[PET-OMAD-S (machine-learned potential)] Na6CdI8 (Fm-3m) (remark: without LO-TO splitting): top zone-centre optical mode = 169 cm^-1
[PBEsol] cubic perovskite STO (remark: without LO-TO splitting): top zone-centre optical mode = 533 cm^-1 [observed: highest zone-centre phonon 544 cm⁻¹ (cubic perovskite, single crystal, 300 K, infrared ellipsometry)]
[PET-OMat-S (machine-learned potential)] IrCoSi2 (P4/mmm) (remark: doubtful: it relaxed to a cell whose proportions differ from the given one's by over 8%; without LO-TO splitting): top zone-centre optical mode = 412 cm^-1
[PBE] Be2ScN2Cl (P-6m2) (remark: without LO-TO splitting): top zone-centre optical mode = 817 cm^-1
[PET-OMAD-S (machine-learned potential)] InP2N3 (Cm) (remark: without LO-TO splitting): top zone-centre optical mode = 979 cm^-1
[GFN1-xTB (tight binding)] rock salt titanium nitride, under uniaxial strain of -1% in the [001] direction (remark: without LO-TO splitting): top zone-centre optical mode = 309 cm^-1
[PET-OMat-S (machine-learned potential)] W6CdSiSe6 (P-6) (remark: without LO-TO splitting): top zone-centre optical mode = 236 cm^-1
[CHGNet 0.3.0 (machine-learned potential)] LuIn3 (Pm-3m) (remark: without LO-TO splitting): top zone-centre optical mode = 60 cm^-1
[LDA] ordered PbS0.5Se0.5 (R-3m) (remark: without LO-TO splitting): top zone-centre optical mode = 193 cm^-1
[PBE] ordered MgS0.5Se0.5 (P4/mmm) (remark: without LO-TO splitting): top zone-centre optical mode = 269 cm^-1
[PBE] wurtzite copper iodide (remark: without LO-TO splitting): top zone-centre optical mode = 137 cm^-1 [observed: CuI (F-43m): highest zone-centre phonon 133 cm⁻¹ (single crystal, 80 K, Raman)]
[PET-OMAD-S (machine-learned potential)] alpha-tin, under uniaxial strain of -0.8% in the [001] direction (remark: without LO-TO splitting): top zone-centre optical mode = 185 cm^-1 [observed: Sn (diamond cubic (alpha-Sn), Fd-3m): highest zone-centre phonon 198 cm⁻¹ (film, 300 K, Raman spectroscopy)]
[PBEsol] Sc2GaN3 (P-3m1), under uniaxial strain of -1.6% in the [11-20] direction (remark: without LO-TO splitting): top zone-centre optical mode = 656 cm^-1
[PET-OMat-S (machine-learned potential)] ordered ZnSe0.5Te0.5 (P3m1) (remark: without LO-TO splitting): top zone-centre optical mode = 196 cm^-1
[MEAM (force field)] dhcp palladium (P63/mmc) (remark: without LO-TO splitting): top zone-centre optical mode = 194 cm^-1
[PBEsol] δ-tungsten mononitride (P-6m2), (0001) in-plane biaxial strain of -2.25%, no out-of-plane cell relaxation (remark: without LO-TO splitting): top zone-centre optical mode = 543 cm^-1
[GFN1-xTB (tight binding)] 3R-molybdenum disulphide, biaxially strained by +0.75% in the (0001) plane (remark: doubtful: it relaxed to a cell whose proportions differ from the given one's by over 8%; without LO-TO splitting): top zone-centre optical mode = 398 cm^-1 [observed: unstrained MoS2 (P63/mmc): highest zone-centre phonon 470 cm⁻¹ (300 K, infrared reflectivity)]
[PBEsol] Na2Au2TeSe (P4mm) (remark: without LO-TO splitting): top zone-centre optical mode = 170 cm^-1
[PET-OMAD-S (machine-learned potential)] HfNb2CN2 (P3m1) (remark: without LO-TO splitting): top zone-centre optical mode = 638 cm^-1
[PBE] Cd3Hg2S3Se2 (R3m), biaxially strained by -0.5% in the (0001) plane (remark: without LO-TO splitting): top zone-centre optical mode = 269 cm^-1
[LDA] cubic potassium antimonide (Fm-3m), at 1 GPa (remark: without LO-TO splitting): top zone-centre optical mode = 130 cm^-1
[r2SCAN] Al2NP (P3m1), biaxially strained by +2% in the (0001) plane (remark: without LO-TO splitting): top zone-centre optical mode = 663 cm^-1
[GFN1-xTB (tight binding)] 3C-SiC (F-43m), +0.5% biaxial strain in the (111) plane (remark: without LO-TO splitting): top zone-centre optical mode = 684 cm^-1 [observed: unstrained SiC (3C (zinc blende), F-43m): highest zone-centre phonon 797.5 cm⁻¹ (292 K, FTIR reflectance)]
[SevenNet-l3i5 (machine-learned potential)] RuPtCu2Al8 (C2) (remark: without LO-TO splitting): top zone-centre optical mode = 352 cm^-1
[CHGNet 0.3.0 (machine-learned potential)] GeSSe, nanosheet, uniaxial strain of -1.2% in the sheet plane, transverse to the shortest primitive vector (remark: without LO-TO splitting): top zone-centre optical mode = 309 cm^-1
[PBEsol] cubic silver(I) oxide (Pn-3m), biaxially strained by +0.8% in the (110) plane (remark: without LO-TO splitting): top zone-centre optical mode = 569 cm^-1 [observed: unstrained Ag2O (Pn-3m): highest zone-centre phonon 540 cm⁻¹ (powder, 300 K, far-infrared absorption)]
[MACE-MPA-0 (machine-learned potential)] ordered Si0.5Ge0.5 (Pmma), (100) in-plane biaxial strain of +2.4%, no out-of-plane cell relaxation (remark: without LO-TO splitting): top zone-centre optical mode = 386 cm^-1 [observed: Si0.5Ge0.5 (diamond-type random alloy, Fd-3m): highest zone-centre phonon 490 cm⁻¹ (film, 300 K, Raman scattering)]
[PBE] YGa3N4 (Cmmm), on the lattice of YSc3N4 (remark: without LO-TO splitting): top zone-centre optical mode = 552 cm^-1
[MACE-MPA-0 (machine-learned potential)] Zr5Bi3As (P63/mcm) (remark: without LO-TO splitting): top zone-centre optical mode = 222 cm^-1
[LDA] HfZrS2Se2 (P-3m1) (remark: without LO-TO splitting): top zone-centre optical mode = 333 cm^-1
[PET-OMAD-S (machine-learned potential)] In6P3As2Sb (P3m1) (remark: without LO-TO splitting): top zone-centre optical mode = 314 cm^-1
[PBEsol] Th3Ge2 (P4/mbm), biaxially strained by -1.5% in the (001) plane (remark: without LO-TO splitting): top zone-centre optical mode = 207 cm^-1